V₅S₈ [C2/m, monoclinic] | LDA | mean density of states in a window of roughly ±0.4 eV centred on EF 0.678 states/eV per atom | spin polarization near EF 18.60 % | largest on-site spin moment 1.346 μB; vs expt.: ordered moment 1.5 μB (for V, neutron diffraction)
Ta2NbCo9 [R-3m], (0001) surface, 18.5 Å film | HSEsol | total magnetic moment per atom 0.65 μ_B/atom
MgLaRu [P31m], neutral Ru vacancy (next to 6 La and 3 Mg), 27-atom cell | HSE06 | mean density of states in a window of roughly ±0.4 eV centred on EF 0.445 states/eV per atom
ZrNiCuSi2 [I-4m2], (100) surface, 7.4 Å film | PBEsol | mean density of states in a window of roughly ±0.2 eV centred on EF 0.630 states/eV per atom
W₂S₃Te [Cm, monoclinic] | r2SCAN+D3(BJ) | orientationally averaged effective hole mass (harmonic average) 0.842 mₑ
Sr2Cu2In2Se3S3 [Cm] | r²SCAN (remark: doubtful) | orientationally averaged effective hole mass (harmonic average) 1.237 mₑ
GaInZn₂Sr [I4mm, tetragonal] | PET-OMat-S (machine-learned potential) | elastic stiffness coefficient c44 16.37 GPa | VRH Poisson's ratio 0.315 | longitudinal sound velocity vl (polycrystalline) 3.499 km s⁻¹ | speed of sound (shear waves, polycrystal) 1.820 km s⁻¹ | Debye temperature from elastic constants 213.3 K
In₂Ag₇Ba₃ [R-3m, rhombohedral] | PET-OMat-S (machine-learned potential) | formation energy from the elements -0.21 eV/atom
Al₅AsSb₄ [Imm2, orthorhombic], (100) facet, d_slab = 6.4 Å | HSE06 | mean nearest-neighbour (NN) spacing 2.576 angstrom | slab thickness d between the centres of the outermost atoms 4.899 angstrom | minimum interatomic distance 2.429 angstrom
NbO₂ [P-1, triclinic], (100) facet, d_slab = 8.3 Å | PBEsol | E_surf 0.89 J/m2
Ni₂FeRhO₆ [R3, rhombohedral] | r²SCAN | largest on-site spin moment 3.871 μB
BeAg2SiSe4 [I-4] | PBEsol | elastic stiffness coefficient c33 75.80 GPa | elastic stiffness coefficient c44 21.17 GPa | VRH Poisson's ratio 0.362 | longitudinal sound velocity vl (polycrystalline) 4.134 km s⁻¹ | speed of sound (shear waves, polycrystal) 1.923 km s⁻¹ | Debye temperature from elastic constants 230.9 K